Computed values

- YO2 (space group C2/m): PET-OMAD-S (machine-learned potential) κ_l,avg (300 K) 16.56 W/mK, κ_l,avg (300 K, no isotope scattering) 16.57 W/mK
- SrCa2Ga (space group P4/mmm): DFT (LDA) cell volume per atom 32 Å³/atom
- YRhInAl4 (space group P4/mmm): AM05 (remark: doubtful: it includes the strain energy of another functional's geometry) ΔE_f -0.6 eV per atom
- SiC (space group Imm2), biaxially strained by -1.6% in the (100) plane: DFT (r2SCAN) (remark: without LO-TO splitting) top zone-centre optical mode 931 cm-1 [measured: unstrained SiC (3C (zinc blende), F-43m): highest zone-centre phonon = 797.5 cm⁻¹ (292 K, FTIR reflectance)]
- SrCa2S3 (space group P-3m1): DFT (r2SCAN) θ_D from elastic constants 414.9 K
- Mg2AuAg (space group Fm-3m), initialized in the I4/mmm phase: DFT (r2SCAN) electrical resistivity at 300 K 5 micro-ohm cm
- InGa3Te3Se (space group P3m1): HSE06+D3 computed band gap 1.2 eV
- AlSiCN (space group P3m1): DD-PBE0 computed band gap 4.6 eV